CrTi2TaC4 [Cmmm] by MACE-MPA-0 (machine-learned potential) → bulk elastic modulus 288 GPa
skippenite (Bi2Se2Te) [R-3m] by PBE+D3(BJ) → theoretical minimum direct band gap 0.514 eV; vs measured: Bi2Se2Te (alloy, R-3m): band gap 0.25 eV (ARPES at 10-80 K)
Co4Ni4Si3Ge [Pm] by DFT-PBE → unit-cell parameter a 5.013 Å, b-axis length 3.732 Å, c lattice constant 7.104 Å, mass density 7.840 g cm⁻³, average nearest-neighbor distance 2.317 Å, ∠(a, c) of the conventional cell 90.46 deg
Zr2SnPtS8 [C2/m], ordered C2/m structure with 33% unlike-atom pairs by PET-OMat-S (machine-learned potential) → average volume per atom 23.2 Å³/atom
In2ClBr [Amm2] by DFT-PBEsol (remark: doubtful) → theoretical bandgap energy 0.65 eV
CuGaPCl [R3m] by DFT-PBE → average volume per atom 21.0 Å³/atom
K2PdBr4 [P4/mmm] by RPBE → theoretical minimum direct band gap 1.235 eV; vs measured: optical gap 1.82 eV (single crystal, 8 K, optical absorption)
AgCu2Ge [Pm], under uniaxial strain of -4.5% in the [010] direction by DFT-PBE (remark: doubtful) → ΔE vs. the undeformed cell 6.259 meV atom⁻¹